Calculated properties

Sn$_{2}$Au$_{2}$CuMn$_{3}$ [Amm2, #38], +2% uniaxial deformation along [100], cell otherwise fixed / PET-OMat-S (machine-learned potential) / energy relative to the unstrained cell: 2.543 meV/atom / uniaxial stress, positive in tension: 2.333 GPa
NbWMgKO$_{6}$ [F-43m, #216] / PET-OMat-S (machine-learned potential) / volume: 13.2 Å³/atom
Co$_{2}$FeMn [P4/mmm, #123] / MEAM (force field) (remark: without LO-TO splitting) / top optical phonon: 283 cm-1
antiperovskite SnCa$_{3}$O [Pm-3m, #221], +2.25% uniaxial deformation along [001], cell otherwise fixed / WC / theoretical band gap: 0.00 eV
ordered Ga$_{0.5}$Sc$_{0.5}$N [P-4m2, #115] / DFT (PBEsol) / static permittivity: 12.3
wurtzite AlSb / revPBE+D3(BJ) / bulk modulus: 58 GPa; vs expt.: AlSb (F-43m): bulk modulus 58.2 GPa
greenockite (CdS), ε$_{biax}$ = +2% in the (0001) plane, all other strains zero / DFT (PBEsol) / mean distance to the nearest neighbour: 2.559 Å / shortest distance from Cd to its first shell of neighbours: 2.559 Å / longest distance from Cd to its first shell of neighbours: 2.561 Å
SnWS$_{4}$ [Pmma, #51], uniaxial strain ∥ [010]: +1% / PBE+D3(BJ) / energy relative to the unstrained cell: 0.114 meV/atom / uniaxial stress, positive in tension: 0.841 GPa
AlGaNP [Pmc2$_{1}$, #26] / revPBE+D3 (remark: doubtful: the gap is so narrow that the bands may be inverted) / mean electron mass: 0.26 m_e
cubic NbCsO$_{3}$ / DFT (PBEsol) (remark: doubtful: it includes the strain energy of another functional's geometry) / energy of formation: -2.36 eV/atom
half-Heusler NiTiSi, (110) plane strained biaxially by -2.4% / GW (G0W0@PBE) / theoretical band gap: 0.99 eV
CrVAs₂ [P3̄m1, #164] / PET-OMat-S (machine-learned potential) / elastic constant C44: 131.2 GPa / Poisson's ratio (Hill average): 0.192 / longitudinal speed of sound in a polycrystal: 4.781 km/s / transverse speed of sound in a polycrystal: 2.951 km/s / elastic Debye temperature: 385.9 K
FeCrBr$_{6}$, 2D sheet / hybrid DFT (HSE06) (remark: not the ground state; doubtful) / theoretical band gap: 2.31 eV
Mn2Ag2F7 [Imma] / PBE+U / lattice constant a: 7.611 Å / lattice constant b: 10.75 Å / lattice constant c: 7.888 Å
WMoCdBaO$_{8}$ [I-4, #82] / PET-OMAD-S (machine-learned potential) / volume: 14.3 Å³/atom
ScInCu$_{2}$O$_{4}$ [C2/m, #12], same cell size and shape as Cu$_{2}$InAlO$_{4}$ / DFT (PBEsol) (remark: doubtful) / hole mass (harmonic mean over directions): 3.162 m_e
ZnGeN2 [R3m], +2% uniaxial strain along [0001], other dimensions held / DFT (PBEsol) / mean distance to the nearest neighbour: 1.882 Å / shortest distance from Zn to its first shell of neighbours: 1.969 Å / longest distance from Zn to its first shell of neighbours: 2.126 Å
ordered TiSi$_{0.75}$Ge$_{0.25}$ [P2/m, #10], uniaxial strain ∥ [100]: +0.75% / DFT (PBE) / volume: 15.2 Å³/atom
ordered Sn$_{0.5}$Ge$_{0.5}$ [F-43m, #216] / DFT (LDA) / volume: 28.3 Å³/atom
14H-SiC, under 5 GPa pressure / GFN1-xTB (tight binding) / mean electron mass: 0.64 m_e; vs expt.: SiC (phase not stated) at ambient pressure: electron mass 0.6 m_e (mean value)
NiPtGe$_{2}$ [Pmc2$_{1}$, #26], (001) plane strained biaxially by +1.2% / MACE-MPA-0 (machine-learned potential) / energy relative to the unstrained cell: 1.731 meV/atom / mean in-plane stress, positive in tension: 1.510 GPa
MoPdSi2 [P21] / DFT (PBEsol) / volume: 14.0 Å³/atom
ScMn2Sb2 [P-3m1] / DFT (PBEsol) / volume: 21.2 Å³/atom
Ni3Fe [R-3m], +1% biaxial strain in the (11-20) plane / DFT (LDA) / density of states within about 0.2 eV of the Fermi level: 1.359 states/eV per atom / mean Fermi velocity: 2.542 10⁵ m/s / spin polarisation near the Fermi level: -51.37 % / largest spin moment on one atom: 2.231 μB; vs expt.: unstrained Ni3Fe (Pm-3m): ordered moment 3 μB (for Fe, ordered alloy, approximate value, neutron scattering)
Cd$_{4}$YSbO$_{4}$ [P4/mmm, #123] / DFT (LDA) / elastic constant C44: 30.59 GPa
Ni$_{6}$PdFe [P4/mmm, #123] / DFT (r2SCAN) / density of states within about 0.2 eV of the Fermi level: 0.886 states/eV per atom / spin polarisation near the Fermi level: -67.45 % / largest spin moment on one atom: 3.115 μB
CoV$_{2}$YH$_{6}$ [Amm2, #38] / DFT (LDA) / density of states within about 0.2 eV of the Fermi level: 0.500 states/eV per atom / spin polarisation near the Fermi level: -6.49 % / largest spin moment on one atom: 0.365 μB
MoTi [Cmmm, #65], (001) plane strained biaxially by -0.5% / EAM (force field) (remark: doubtful: it relaxed to a cell whose proportions differ from the given one's by over 8%) / energy relative to the unstrained cell: 0.887 meV/atom / mean in-plane stress, positive in tension: -1.729 GPa
ScGeInTe4, sheet / DFT (PBE) / density of states within about 0.2 eV of the Fermi level: 0.440 states/eV per atom
ordered HfW$_{0.5}$Mo$_{1.5}$N$_{3}$ [P3m1, #156], under 3 GPa pressure / DFT (PBEsol) / volume: 10.3 Å³/atom
Ag$_{2}$S [Cmcm, #63], ε$_{biax}$ = +2.4% in the (100) plane, all other strains zero / DFT (PBEsol) (remark: without LO-TO splitting) / top optical phonon: 309 cm-1
ordered Ba$_{0.75}$Sr$_{0.25}$O [Pm-3m, #221], uniaxial strain ∥ [001]: +3% / optB88-vdW / mean electron mass: 0.49 m_e